DFT results

Compound, Space group, Case, experiment, Theory, Result
BeCdGe2P4, I-4, -, -, MS0, effective mass of electrons 0.29 m₀
InGaI6, C2, -, -, HSE06+D3(BJ), frequency of the lowest Γ-point optical mode (negative values denote imaginary frequencies) 45.10 1/cm
orthorhombic calcium orthosilicate, "Fddd, no. 70", -, Ca2SiO4 (P21/c): bulk modulus 103 GPa (powder), rigid-ion Morse (force field), K0 101 GPa
monoclinic aluminum orthoniobate, -, under biaxial strain of -2% in the (001) plane, -, revPBE0, theoretical Eg (direct) 6.170 eV
2H-carborundum, "P6₃mc, no. 186", "uniaxial ε_[11̄00] = +1.6%, ε⊥ = 0", -, DFT-PBEsol, total energy per atom referenced to zero strain 3.923 meV atom⁻¹; uniaxial stress σ (positive in tension) 7.820 GPa
tetragonal Al₄SbPBi₂, "I4̄, no. 82", -, -, DFT-PBEsol, frequency of the lowest Γ-point optical mode (negative values denote imaginary frequencies) 50.62 1/cm
tetragonal Pt₅LaP, "P4/mmm, no. 123", -, -, DFT-PBEsol, mean atomic volume 17 A^3/atom
orthorhombic CuIrHf, "Cmcm, no. 63", under biaxial strain of -1.5% in the (010) plane, -, PET-MAD-S 1.6 (machine-learned potential), mean atomic volume 16 A^3/atom